Computed values

[PBEsol] löllingite (FeAs₂): unit-cell parameter a = 5.243 Å, unit cell dimension b = 5.906 Å, c-axis length = 2.841 Å; vs lab value: a = 5.268, b = 5.963, c = 2.901 Å (diffraction, on the paper's own axes)
[PBE+D3(BJ)] Li₃AlGa₂S₆ [C2, no. 5], sheet, 2 monolayers: ionization energy = 6.81 eV
[PBEsol] antiperovskite Y₃TlC [Pm3̄m, no. 221], neutral Y-on-Tl antisite, 40-atom cell, μi = μi(pure element): formation energy E_f = 3.43 eV
[PBEsol] wurtzite AlSb, (101̄0) surface, film 15.1 angstroms in thickness: mean nearest-neighbour (NN) spacing = 2.648 Å, film thickness (nucleus to nucleus) = 13.14 Å, smallest interatomic separation = 2.585 Å
[SevenNet-l3i5+D3(BJ) (machine-learned potential)] Cu₂InGaO₄ [Pnnm, no. 58]: polycrystalline shear modulus in the Voigt-Reuss-Hill approximation = 45.01 GPa, Hill-averaged Young's modulus = 122.7 GPa, Hill-averaged Poisson ratio = 0.363
[PBEsol] zinc-blende Si₀.₅Ge₀.₅ [F4̄3m, no. 216], (110) surface, H-passivated thin film, t = 5.9 Å: ionization energy = 4.67 eV
[LDA] cubic CdF₂, (110) surface, film 21.0 angstroms in thickness: electron affinity χ = 5.22 eV; vs lab value: CdF2 (fluorite, Fm-3m): electron affinity = 4 eV (single crystal, photoemission yield)
[r2SCAN] Sc₃InAlN₅ [Imm2, no. 44], (010) surface, film 6.7 angstroms in thickness: ionization energy = 4.08 eV